Computed values

r²SCAN gives PbMgSe2 (space group P-3m1) an electron effective mass m* of 0.28 mₑ.

DFT-LDA gives GaKSe2 (space group C2/c) (+0.8% equibiaxial strain in (001)) a volume of 27.7 Å³ per atom.

HISS+SOC gives PdRhBa2 (space group R3m) a density of electronic states g(E) within roughly 0.2 eV on either side of the Fermi level of 0.512 states/eV per atom and a mean Fermi speed of 3.561 10⁵ m/s.

optB88-vdW gives W2STe2Se (space group Cm) a volume of 23.5 Å³ per atom.

HSE gives SnGaRh6 (space group Cmmm) a volume of 14.3 Å³ per atom.

SG4 predicts that In2GaAsSb2 (space group P3m1) (+1.5% biaxial strain in the (0001) plane, other dimensions held) (remark: without LO-TO splitting) has a highest optical phonon frequency at Γ of 206 1/cm.

r²SCAN gives Zn4La (space group I4/mmm) a formation energy from the elements of -0.29 eV per atom. As measured, Zn4La (Cmcm) has a formation enthalpy of -162 kJ/mol (powder, 298 K, solution calorimetry in liquid tin).

vdW-DF3-opt1 predicts that NiAs-type NbS (+3% equibiaxial strain in (10-10)) (remark: without LO-TO splitting) has a highest optical phonon frequency at Γ of 358 1/cm.

BEEF-vdW predicts that ReTiSSe3 (space group P3m1) has a net magnetization of 0.09 Bohr magnetons per atom.

PET-OMat-S (machine-learned potential) predicts that NiLaCa2Sr (space group P4/mmm) has a Voigt–Reuss–Hill shear modulus of 13.90 GPa, an E_Hill of 35.10 GPa, an elastic stiffness coefficient c11 of 41.27 GPa, an elastic stiffness coefficient c12 of 12.55 GPa, an elastic stiffness coefficient c13 of 15.58 GPa and an elastic stiffness coefficient c33 of 54.81 GPa.

r²SCAN gives TiZrB2 (space group Amm2) a calculated density of 5.496 g/cm^3, an average nearest-neighbor distance of 2.139 Å, an a-axis length of 3.150 Å, a b of 3.421 Å, a unit cell dimension c of 9.014 Å and a mean distance d_avg of the 7 nearest atoms from the Zr site of 2.527 Å.

MACE-MPA-0 (machine-learned potential) gives Sn4Ni (space group I4/mmm) (remark: without LO-TO splitting) a highest optical phonon frequency at Γ of 168 1/cm.

vdW-DF2 predicts that Sn2Cu (space group Fm-3m) (at the lattice parameters of PdSn2) (remark: doubtful) has a density of electronic states g(E) within roughly 0.2 eV on either side of the Fermi level of 0.657 states/eV per atom and a mean Fermi speed of 9.165 10⁵ m/s.

r²SCAN gives Co4Zr3Ge4 (space group Immm) (-1.6% equibiaxial strain in (001)) a volume of 14.4 Å³ per atom.

GGA-PBEsol gives Sn4AuAgCa6 (space group I4/mmm) a calculated bandgap energy of 0.00 eV.

ADP (force field) predicts that hexagonal close-packed Ni (shear strain of +4.5% between the [1-100] and [11-20] directions) has an E(ε) − E(0) of 5.285 meV atom⁻¹ and a shear stress σs of 3.422 GPa.

MS2 gives Nb2As (space group I4/mmm) a calculated bandgap energy of 0.00 eV.

HSE gives Fe3Ge (space group Pm-3m) (-1% [111] uniaxial strain) a lowest Γ-point phonon frequency excluding acoustic modes (imaginary reported as negative) of 194.7 1/cm.

PBEsol+DMFT gives RuAsSe (space group P21/c) a max. long-lived d moment (PM state) of 0.000 Bohr magnetons and a maximum instantaneous local moment of a d shell of 1.433 Bohr magnetons.

GGA-PBEsol predicts that RbIF6 (space group R-3m) (remark: doubtful: two programs disagree under PBEsol) has a volume of 18.2 Å³ per atom.

HSE predicts that Cd2Pb4Se5Te (space group P-3m1) (+1.5% equibiaxial strain in (0001)) has a lowest Γ-point phonon frequency excluding acoustic modes (imaginary reported as negative) of 17.72 1/cm.

MACE-MPA-0 (machine-learned potential) predicts that hexagonal CsVCl3 (space group P63/mmc) (remark: not the ground state) has a lowest Γ-point phonon frequency excluding acoustic modes (imaginary reported as negative) of 33.55 1/cm.

HSE gives CrRb2F5 (space group P4/mmm) (+1.5% equibiaxial strain in (001)) a calculated bandgap energy of 5.17 eV.

HSE predicts that HgCd2Te3 (space group Pmn21) has a calculated density of 6.329 g/cm^3, an average nearest-neighbor distance of 2.841 Å, an a-axis length of 4.644 Å, a b of 13.93 Å, a unit cell dimension c of 6.558 Å and a mean distance d_avg of the 4 nearest atoms from the Hg site of 2.842 Å.

GGA-PBEsol predicts that Ga2GeSe (space group I-42d) has a directional harmonic mean hole mass ⟨1/mh*⟩⁻¹ of 0.064 mₑ, a Voigt–Reuss–Hill shear modulus of 32.13 GPa, an E_Hill of 81.21 GPa, an elastic stiffness coefficient c11 of 85.30 GPa, an elastic stiffness coefficient c12 of 44.86 GPa and an elastic stiffness coefficient c13 of 41.51 GPa.

revTPSS predicts that AlB2N3 (space group Imm2) has a calculated bandgap energy of 3.01 eV.

r²SCAN predicts that Pt2CsFr3H4 (space group Amm2) (remark: doubtful) has a directional harmonic mean hole mass ⟨1/mh*⟩⁻¹ of 1.250 mₑ.

DFT-LDA gives YMg2 (space group P6/mmm) a formation energy from the elements of -0.08 eV per atom. Measurements on YMg2 (P63/mmc) find a formation enthalpy of -42.61 kJ/mol (calorimetry).

DFT-LDA gives GeS2 (space group Pa-3) a density of electronic states g(E) within roughly 0.4 eV on either side of the Fermi level of 0.415 states/eV per atom.

GGA-PBEsol predicts that HfCuNiAl (space group F-43m) (on the lattice of HfPdNiAl) has a net magnetization of 0.00 Bohr magnetons per atom.

GGA-PBEsol gives Ir2VTa (space group I-4m2) an elastic stiffness coefficient c13 of 220.1 GPa, an elastic stiffness coefficient c33 of 416.2 GPa, an elastic stiffness coefficient c44 of 121.1 GPa, a Hill-averaged Poisson ratio of 0.343, a speed of sound (longitudinal, polycrystalline) of 4.996 km/s and a transverse sound velocity vt of the polycrystalline aggregate of 2.442 km/s.

PBEsol+DMFT gives HfRhPtAu (space group Pmmm) a max. long-lived d moment (PM state) of 0.000 Bohr magnetons, a maximum instantaneous local moment of a d shell of 1.183 Bohr magnetons and a quasiparticle mass enhancement of 1.015.